Simulation summary

formula  symmetry  system  functional  result  experiment
Zr5Al2C3  R-3m  (0001) biaxial strain, ε = +1%  LDA  electronic DOS in a window of about ±0.2 eV centered on the Fermi energy 0.283 states/eV per atom  -
CdZn3O4  Cm  (001) biaxial strain, ε = +2.25%  LDA  computed E_g 0.2 eV  CdZn3O4 (alloy, P63mc): band gap 2.46 eV (film, near-band-edge luminescence)